DFT results

Within PBEsol, YScInN₃ in P3m1 is found to have a c33 of 343.3 GPa, a c44 of 89.09 GPa, a Poisson's ratio (Voigt–Reuss–Hill average) of 0.260, a polycrystalline longitudinal elastic wave velocity vl of 7.171 km/s, a S-wave velocity of the polycrystalline material of 4.084 km/s and a Debye temperature ΘD from the average sound velocity of 579.8 K. Within PBEsol, Al₂AsSb in P3m1 (on the lattice of Ga2AsSb) is found to have a c33 of 124.5 GPa, a c44 of 29.14 GPa, a Poisson's ratio (Voigt–Reuss–Hill average) of 0.280, a polycrystalline longitudinal elastic wave velocity vl of 5.168 km/s, a S-wave velocity of the polycrystalline material of 2.857 km/s and a Debye temperature ΘD from the average sound velocity of 321.6 K. Within rev-vdW-DF2, ZnPbO₂ in P4mm is found to have a c33 of 21.26 GPa and a c44 of 8.53 GPa. Ba₂ZrSnO₆ in P4/mmm was studied in PBEsol, where its c33 equals 300.0 GPa, its c44 equals 89.07 GPa, its Poisson's ratio (Voigt–Reuss–Hill average) equals 0.248, its polycrystalline longitudinal elastic wave velocity vl equals 6.528 km/s, its S-wave velocity of the polycrystalline material equals 3.779 km/s and its Debye temperature ΘD from the average sound velocity equals 514.3 K. Within PBE+D3(BJ), InS in P6₃/mmc is found to have a c33 of 40.67 GPa, a c44 of 10.32 GPa and a Poisson's ratio (Voigt–Reuss–Hill average) of 0.273. Within PBE, InAg3O2 in R-3m is found to have a c33 of 70.50 GPa and a c44 of 4.21 GPa. InAl₃O₆ in R-3 (on the lattice of GaAl3O6) was studied in PBEsol, where its c33 equals 384.5 GPa, its c44 equals 93.46 GPa, its Poisson's ratio (Voigt–Reuss–Hill average) equals 0.284, its polycrystalline longitudinal elastic wave velocity vl equals 9.013 km/s, its S-wave velocity of the polycrystalline material equals 4.952 km/s and its Debye temperature ΘD from the average sound velocity equals 780.5 K. Within PBEsol, rhombohedral perovskite CsGeCl₃ (on the lattice of CsGeBr3) is found to have a c33 of 9.64 GPa, a c44 of 7.09 GPa, a Poisson's ratio (Voigt–Reuss–Hill average) of 0.121, a polycrystalline longitudinal elastic wave velocity vl of 1.908 km/s, a S-wave velocity of the polycrystalline material of 1.253 km/s and a Debye temperature ΘD from the average sound velocity of 127.5 K. Mo₃ReS₈ in P-6m2 was studied in GFN1-xTB (tight binding) (remark: doubtful: it relaxed to a cell whose proportions differ from the given one's by over 8%), where its c33 equals 78.85 GPa, its c44 equals 5.10 GPa and its Poisson's ratio (Voigt–Reuss–Hill average) equals 0.343. InAl₂As₃ in P3m1 was studied in PBEsol, where its c33 equals 128.2 GPa and its c44 equals 30.19 GPa. InScN₂ in P3m1 was studied in LDA, where its c33 equals 160.2 GPa, its c44 equals 50.02 GPa, its Poisson's ratio (Voigt–Reuss–Hill average) equals 0.355, its polycrystalline longitudinal elastic wave velocity vl equals 6.248 km/s, its S-wave velocity of the polycrystalline material equals 2.965 km/s and its Debye temperature ΘD from the average sound velocity equals 408.2 K. γ-InSe in R3m was studied in PBE+D3(BJ), where its c33 equals 34.17 GPa, its c44 equals 10.43 GPa and its Poisson's ratio (Voigt–Reuss–Hill average) equals 0.267. As measured, it has a C33 of 36 GPa. Within LDA, BaSnO₂ in P4mm is found to have a c33 of 60.07 GPa, a c44 of 46.46 GPa and a Poisson's ratio (Voigt–Reuss–Hill average) of 0.292. KLiO in I4/mmm was studied in PBEsol, where its c33 equals 56.51 GPa, its c44 equals 5.11 GPa, its Poisson's ratio (Voigt–Reuss–Hill average) equals 0.352, its polycrystalline longitudinal elastic wave velocity vl equals 4.946 km/s, its S-wave velocity of the polycrystalline material equals 2.365 km/s and its Debye temperature ΘD from the average sound velocity equals 294.2 K. Within GFN1-xTB (tight binding), TiMoS₄ in P-6m2 (remark: doubtful: it relaxed to a cell whose proportions differ from the given one's by over 8%) is found to have a c33 of 80.05 GPa, a c44 of 3.78 GPa and a Poisson's ratio (Voigt–Reuss–Hill average) of 0.345. Sr2PbTiO6 in P4mm was studied in PBEsol, where its c33 equals 58.85 GPa and its c44 equals 47.98 GPa. Sc₃GaN₄ in I4/mmm was studied in PBE, where its c33 equals 334.9 GPa, its c44 equals 156.5 GPa, its Poisson's ratio (Voigt–Reuss–Hill average) equals 0.218, its polycrystalline longitudinal elastic wave velocity vl equals 8.789 km/s, its S-wave velocity of the polycrystalline material equals 5.275 km/s and its Debye temperature ΘD from the average sound velocity equals 777.9 K. Li₄CaCdSi₂ in R-3m was studied in PBEsol, where its c33 equals 82.35 GPa, its c44 equals 10.77 GPa, its Poisson's ratio (Voigt–Reuss–Hill average) equals 0.324, its polycrystalline longitudinal elastic wave velocity vl equals 4.791 km/s, its S-wave velocity of the polycrystalline material equals 2.445 km/s and its Debye temperature ΘD from the average sound velocity equals 319.5 K. Within PBE+D3(BJ), Zr₄S₂Se₃Te₃ in P3m1 is found to have a c33 of 36.89 GPa, a c44 of 8.09 GPa and a Poisson's ratio (Voigt–Reuss–Hill average) of 0.314. InAlP₂ in P-4m2 (on the lattice of GaAlP2) was studied in r²SCAN, where its c33 equals 153.4 GPa and its c44 equals 50.84 GPa. NaMgP in P4/nmm was studied in PBEsol, where its c33 equals 74.25 GPa, its c44 equals 16.95 GPa, its Poisson's ratio (Voigt–Reuss–Hill average) equals 0.253, its polycrystalline longitudinal elastic wave velocity vl equals 5.880 km/s, its S-wave velocity of the polycrystalline material equals 3.384 km/s and its Debye temperature ΘD from the average sound velocity equals 404.9 K. Within r2SCAN+rVV10, Sr₂ZrTiO₆ in P4/mmm is found to have a c33 of 350.9 GPa and a c44 of 96.92 GPa. Within LDA, 1T-SnS₂ is found to have a c33 of 39.19 GPa, a c44 of 16.15 GPa and a Poisson's ratio (Voigt–Reuss–Hill average) of 0.250. As measured, it has a C33 of 39 GPa (2H (also labelled 1T), trigonal berndtite, single crystal, 295 K, rho*v_L^2 from time-domain Brillouin scattering velocity). anti-Ruddlesden-Popper Ba4Sb2O in I4/mmm was studied in PBEsol, where its c33 equals 65.08 GPa and its c44 equals 17.98 GPa.